DFT results

DFT-PBEsol gives B-Ta2O5 (C2/c) (-1.2% biaxial strain in the (001) plane) a me* of 1.50 m_e.
PET-OMat-S (machine-learned potential) predicts that ZrTaCo6Al4 (Pmm2) has a V/N of 13.0 Å³/atom.
rev-vdW-DF2 gives W2MoReTe8 (Pmm2) a V/N of 25.4 Å³/atom.
SevenNet-l3i5 (machine-learned potential) predicts that Sc2AlInN4 (Pmm2) (-0.8% biaxial strain in the (001) plane) has a strain energy per atom of 1.781 meV atom⁻¹ and a mean biaxial stress (tension positive) of -3.191 GPa.
DFT-PBEsol gives K3ClI2 (P-3m1) (+1.2% biaxial strain in the (11-20) plane) a lowest ω_opt(Γ) (< 0 if imaginary) of 41.32 cm⁻¹, an ε∞ (isotropic average) of 2.790 and a long-wavelength index of refraction (isotropic average) of 1.670.
MACE-MPA-0 (machine-learned potential) gives Cd2AsF (R-3m) (at 10 GPa) (remark: doubtful: it relaxed to a cell whose proportions differ from the given one's by over 8%) a V/N of 16.5 Å³/atom.
vdW-DF2 predicts that bcc Pd has a V/N of 17.3 Å³/atom. Experimentally, Pd (Fm-3m) has a volume of 14.75 Å³/atom (diffraction).
LDA (VWN) predicts that CdI2-type HfSe2 has a me* of 0.42 m_e.